How well do first-principles methods describe LaCrO4(OH) (P21/c)?

### Volume
| source | value | notes |
|---|---|---|
| r2SCAN | 13.09 Å³/atom | calculated |
| expt. | 13.08 Å³/atom | diffraction |